DFT results

We ran HSE06 on the (010) MgCd$_3$S$_3$Se surface (space group Cm) (10.3 Å thick layer) and found that its EA is 3.80 eV.
We ran r²SCAN+rVV10 on the (10$\bar{1}$0) Mg$_4$Rh$_2$Ag$_3$ surface (space group P$\bar{3}$m1) (7.7 Å thick layer) (remark: doubtful: it includes the strain energy of another functional's geometry) and found that its surface energy σ is 1.67 J m-2.
When Li$_2$BaSiTe$_4$ (space group I$\bar{4}$2m) is calculated with SOGGA (remark: doubtful: it includes the strain energy of another functional's geometry), the E$_{form}$ is -0.84 eV atom⁻¹.
We ran HSE06 on the (100) surface of MgAg2GeSe4 (space group I-4) (14.8 Å film) and found that its EA is 4.94 eV.
We ran PBEsol on LaYNi$_2$O$_5$ (space group Pm) and found that its effective mass of electrons is 1.75 mₑ.
We ran r2SCAN on Ti2Ni4CdGa (space group P4/mmm) and found that its near-Fermi-level density of states (DOS, window half-width ≈ 0.4 eV) is 0.933 states/eV per atom.
When a neutral Ga vacancy (next to 1 Ga and 1 Pd) in Sr3PdGa3 (space group P-1) (28-atom cell, from the pure elements) is calculated with HSE06 (remark: doubtful: it includes the strain energy of another functional's geometry), the defect formation enthalpy ΔH$_f$ is 0.98 eV.
We ran PBE0-1/3 on α-NiMoO$_4$ and found that its calculated largest gap near E$_F$ is 5.604 eV, its calculated E$_{gap}$ (HOMO-LUMO) is 5.604 eV and its largest atomic spin magnetic moment is 1.753 Bohr magnetons. When NiMoO4 (C2/m) is measured, the band gap is 2.35 eV (monoclinic alpha-NiMoO4, powder, UV-Vis absorption) and the ordered moment is 1.62 μB (for Ni, 1.5 K, neutron powder diffraction).
We ran MACE-MPA-0 (machine-learned potential) on MgMnRhPt (space group F$\bar{4}$3m) and found that its longitudinal wave speed c$_L$ in a polycrystal is 4.602 km s⁻¹, its polycrystalline transverse sound velocity is 2.197 km s⁻¹ and its elastic-constant Debye temperature T$_D$ is 299.2 K.
We ran r2SCAN on a neutral Mn-on-In antisite in Zr6MnIn2 (space group P-62m) (27-atom cell, from the pure elements) and found that its defect formation enthalpy ΔH$_f$ is 2.24 eV.
We ran rVV10 on the (010) Cs$_2$BaCd$_2$O$_4$ surface (space group C2/m) (5.9 Å thick layer) and found that its EA is 2.23 eV.
We ran r2SCAN on the (110) surface of Sc3BC3 (space group P4/mmm) (11.7 Å film) and found that its electron work function is 3.75 eV.
When the (010) surface of La3Al3Si (space group Imm2) (6.6 Å film) is calculated with HSE12+SOC (remark: doubtful: it includes the strain energy of another functional's geometry), the surface energy σ is 1.20 J m-2.
We ran HSE06 on KScSe$_2$ (space group P$\bar{3}$m1) and found that its volume per atom is 26.4 Å^3/atom.
We ran r²SCAN+D3(BJ) on Cl substituting for F (site 5 of 6) in AuAs2F12 (space group P-1) (1 in 24) and found that its near-Fermi-level density of states (DOS, window half-width ≈ 0.4 eV) is 0.162 states/eV per atom.
When Sc$_4$SbTeSe$_2$ (space group P2/m) is calculated with HSE06, the E$_{form}$ is -1.48 eV atom⁻¹.
When a (10-11) film of MgPd6Ga8 (about 12 Å thick (on the ordered crystal's own axes), with In for the outermost Ga) is calculated with HSEsol, the calculated E$_{gap}$ is 0.00 eV.
When the (11$\bar{2}$0) ZnMoF$_6$ surface (space group R$\bar{3}$) (7.8 Å thick layer) is calculated with PBEsol, the largest atomic spin magnetic moment is 1.632 Bohr magnetons.
When a neutral La vacancy in La3Pt2In3 (space group P-62m) (24-atom cell) is calculated with PBEsol, the near-Fermi-level density of states (DOS, window half-width ≈ 0.4 eV) is 0.712 states/eV per atom.
We ran PBEsol on the (110) ZrAlMoN$_3$ surface (space group I4mm) (6.5 Å thick layer) (remark: doubtful) and found that its near-Fermi-level density of states (DOS, window half-width ≈ 0.2 eV) is 0.401 states/eV per atom.
We ran rSCAN on a neutral Al vacancy defect (next to 1 As and 3 P) in Ga$_2$AlP$_2$As (space group P3m1) (supercell size: 36 atoms) (remark: doubtful: the moment doesn't fit the electron count, so bands are partly filled on this k-mesh) and found that its net μ$_{spin}$ per cell is 2.124 Bohr magnetons and its largest atomic spin magnetic moment is 0.227 Bohr magnetons.
We ran PBEsol on the (11$\bar{2}$0) RbPtO$_6$I surface (space group P312) (5.2 Å thick layer) and found that its EA is 4.84 eV.
We ran MN12-SX on substitutional Au in A7 Sb (sublattice concentration 1/32) and found that its near-Fermi-level density of states (DOS, window half-width ≈ 0.4 eV) is 0.221 states/eV per atom.
We ran TM on InGa$_4$As$_2$Sb$_3$ (space group F222) and found that its calculated E$_{gap}$ (HOMO-LUMO) is 0.000 eV.